Simulation summary

[MACE-MPA-0 (machine-learned potential)] Ga2AlP2N (space group P3m1): formation energy = -0.46 eV per atom
[PET-OMat-S (machine-learned potential)] Zn3SeTe2 (space group P-3m1): volume = 22.6 Å³ per atom
[GGA-PBEsol] CdSnSiGeO7 (space group P1), -1.2% [010] uniaxial strain: electron effective mass = 0.30 electron masses
[RPBE] potassium niobium oxide (KNbO3) (space group Amm2), initial space group Amm2: formation energy = -2.39 eV per atom; vs observed: formation enthalpy -1336 kJ/mol (orthorhombic perovskite, powder, 298 K, oxide melt solution calorimetry with thermochemical cycle)
[PET-OMat-S (machine-learned potential)] CoFePt3Ni3 (space group P-4m2): bulk modulus = 177 GPa
[MEAM (force field)] L10 PtNi (space group P4/mmm), at 16 GPa: lowest optical phonon at the zone centre (negative if imaginary) = 211.3 cm⁻¹
[GGA-PBEsol] BaFe2PbO6 (space group P4/mmm), (001)-plane biaxial strain: -1.6% (remark: doubtful): energy relative to the unstrained cell = 5.591 meV/atom
[RPBE] Ga3SbN4 (space group P-43m) (remark: doubtful: it includes the strain energy of another functional's geometry): formation energy = 0.23 eV per atom
[PBE+D3(BJ)] TiSnSe4 (space group P2/m): formation energy = -0.68 eV per atom
[r²SCAN] Ti2BiAlO6 (space group P4/mmm), at 10 GPa: change in volume = -4.668 %
[LDA] VTiCN (space group R3m), uniaxial [0001] strain of -1.5%, laterally clamped: mean distance to the nearest neighbour = 2.048 Å, shortest distance from C to its first shell of neighbours = 2.028 Å, longest distance from C to its first shell of neighbours = 2.076 Å
[GFN1-xTB (tight binding)] Si8C7Ge (space group P3m1) (remark: without LO-TO splitting): highest zone-center phonon = 780 cm⁻¹
[PBEsol+D3] SrZn2Si2 (space group Imm2): density of states within about 0.2 eV of the Fermi level = 0.250 states/eV per atom
[GGA-PBEsol] Mg2ZnO3 (space group I4/mmm), +1.6% [100] uniaxial strain: volume = 9.6 Å³ per atom
[LAK] Mo2SSe2Te (space group Cm), at 1 GPa: calculated smallest direct gap = 0.887 eV
[LDA] ThFe2 (space group Fd-3m): magnetic moment = 0.81 μB per atom
[GGA-PBE] Bi3Sb (space group Cm), +0.75% uniaxial strain along [100]: lattice constant a = 8.479 Å, lattice constant b = 4.530 Å, lattice constant c = 7.840 Å, density = 8.681 g/cm³, mean distance to the nearest neighbour = 3.048 Å, shortest distance from Sb to its first shell of neighbours = 3.030 Å
[PET-OMat-S (machine-learned potential)] TiWO5 (space group Pm): lowest optical phonon at the zone centre (negative if imaginary) = -362.9 cm⁻¹
[r²SCAN] MoTa2VO8 (space group Cm), (001)-plane biaxial strain: +0.5%: magnetic moment = 0.25 μB per atom
[LDA (VWN)] rutile-type silicon dioxide, at 1.5 GPa (remark: doubtful: it includes the strain energy of another functional's geometry): enthalpy relative to the Fd-3m structure = -103.7 meV/atom
[PET-OMat-S (machine-learned potential)] Al5InSb4As2 (space group Cm): shear modulus (Hill average) = 28.97 GPa, Young's modulus (Hill average) = 73.05 GPa, Poisson's ratio (Hill average) = 0.261, Vickers hardness (empirical estimate) = 4.374 GPa, longitudinal speed of sound in a polycrystal = 4.584 km/s, transverse speed of sound in a polycrystal = 2.607 km/s
[GGA-PBEsol] PtSe2, sheet, +1.5% biaxial strain in its plane: electron affinity = 4.41 eV
[r²SCAN] Pb3Cr2O6 (space group R-3c): largest spin moment on one atom = 2.830 μB
[PET-OMat-S (machine-learned potential)] HfRuN2 (space group P4/mmm): bulk modulus = 262 GPa